Calculated properties

CuTe, isolated sheet by r²SCAN => workfunction 4.67 eV
simple cubic Ge (Pm-3m) by PBE => theoretical density 6.055 g/cm3, mean NN distance 2.711 angstrom, a-axis length 2.711 angstrom, mean distance d_avg of the 6 nearest atoms from the Ge site 2.711 angstrom [expt.: Ge (diamond type, Fd-3m): density 5.35 g/cm³]
Sr2PbTi3O9 (P4/mmm), at 4 gigapascals by r²SCAN => a-axis length 3.895 angstrom, cell length c 11.69 angstrom, theoretical density 6.272 g/cm3, mean NN distance 2.105 angstrom, shortest Ti–neighbor distance in the first coordination shell 1.940 angstrom, longest Ti bond length in the first coordination shell 1.965 angstrom
Si5C4Ge (Cm) by PET-OMAD-S (machine-learned potential) => B_0 173 GPa
Pb2SnZrO6 (Fm-3m) by r²SCAN => average volume per atom 13.9 A^3/atom
Si7C (P-43m) by GFN1-xTB (tight binding) => DOS near E_F (about ±0.2 eV) 0.200 states/eV per atom, Voigt–Reuss–Hill shear modulus 52.25 GPa, Hill-averaged Young's modulus 134.6 GPa, single-crystal elastic constant C11 154.9 GPa, single-crystal elastic constant C12 81.26 GPa, single-crystal elastic constant C44 66.03 GPa
PbCaZr2O6 (P4/mmm) by r2SCAN+rVV10 => average volume per atom 14.0 A^3/atom
Al2SeS (P-6m2) by PET-MAD-S 1.6+D3(BJ) (machine-learned potential) => single-crystal elastic constant C44 7.77 GPa, ν_H 0.259
Ge3Si3N8 (C2) by PBE => electron effective mass 0.34 m_e
Fe3Co3Si2 (R3m), -0.5% (0001) biaxial strain by LDA => net spin moment 1.20 μB per atom [expt.: unstrained Fe1.5Co1.5Si (alloy, Fm-3m): saturation moment per atom 1.405 μB (1.8 K, SQUID magnetometry)]
half-Heusler TiCoSb (F-43m), +2.4% [110] uniaxial strain by r²SCAN => lowest zone-centre optic mode frequency (negative when imaginary) 226.2 1/cm, relative permittivity ε_r (electronic contribution, averaged over directions) 18.62, long-wavelength refractive index n_∞ averaged over polarisation directions 4.315
Re3As2S3 (P-62m) by PBE => average volume per atom 16.4 A^3/atom
8H-SiC (P63mc), -1% [1-100] uniaxial strain by PET-OMAD-S (machine-learned potential) => E_strained − E_unstrained 1.371 meV atom⁻¹, uniaxial stress (+ tensile, − compressive) -4.316 GPa
Mo2Cu (P-3m1) by MACE-MPA-0 (machine-learned potential) (remark: without LO-TO splitting) => ω_max(Γ) 216 1/cm
C16 Zr2Fe, +0.5% [100] uniaxial strain by PET-OMat-S (machine-learned potential) => average volume per atom 18.7 A^3/atom [expt.: unstrained Zr2Fe (I4/mcm): volume 19.01 Å³/atom (diffraction)]
TiVI6 (P-31m), +0.5% [0001] uniaxial strain by PBE+D3(BJ) => net spin moment 0.33 μB per atom
InGa3As3P (Amm2) by PBEsol => average volume per atom 23.4 A^3/atom
Al3NAs2 (I-4m2) by r²SCAN (remark: without LO-TO splitting) => ω_max(Γ) 514 1/cm
HfVO4 (Cmmm), on the lattice of TiVO4 by PBE => mean NN distance 1.911 angstrom, mean distance d_avg of the 6 nearest atoms from the Hf site 2.018 angstrom
Al4Sb3As (P-43m) by PBEsol => electron effective mass 0.17 m_e
In2Ga4N3As3 (P3m1) by PET-OMat-S (machine-learned potential) (remark: without LO-TO splitting) => ω_max(Γ) 622 1/cm
HfVTi2O8 (P422) by MACE-MPA-0 (machine-learned potential) (remark: without LO-TO splitting) => ω_max(Γ) 684 1/cm
SiGe (Cm) by r²SCAN => average volume per atom 21.4 A^3/atom
RhCoCuNi (C2) by PBE => calculated band gap 0.00 eV
HfSiC2 (P63mc), -1.5% (0001) biaxial strain by PBEsol => perpendicular strain ε_⊥ along the (0001) normal 1.368 %
AlYO3 (P3m1) by PBEsol => a-axis length 3.316 angstrom, cell length c 6.204 angstrom, theoretical density 4.606 g/cm3, mean NN distance 1.964 angstrom, shortest Al–neighbor distance in the first coordination shell 1.779 angstrom, longest Al bond length in the first coordination shell 1.925 angstrom [expt.: AlYO3 (orthorhombic perovskite, Pnma): density 5.35 g/cm³]
Ga5In3N8 (P3m1) by r2SCAN+SOC => electron effective mass 0.11 m_e
NiSi2 (I4/mmm) by PBEsol => E_f -0.08 eV atom⁻¹ [expt.: NiSi2 (Fm-3m): formation enthalpy -86.5 kJ/mol (298 K)]
rock-salt CdS, NaCl-type starting structure by r2SCAN+rVV10 => calculated band gap 0.72 eV [expt.: CdS (hexagonal, P63mc): band gap 2.42 eV]
CoNiSi (F-43m) by r²SCAN => net spin moment 0.68 μB per atom
CoPtNi2 (Pmmm) by SevenNet-l3i5 (machine-learned potential) (remark: without LO-TO splitting) => ω_max(Γ) 250 1/cm
geikielite (MgTiO3) (R-3) by r²SCAN (remark: without LO-TO splitting) => ω_max(Γ) 717 1/cm [expt.: highest zone-centre phonon 714 cm⁻¹ (powder, 293 K, Raman spectroscopy)]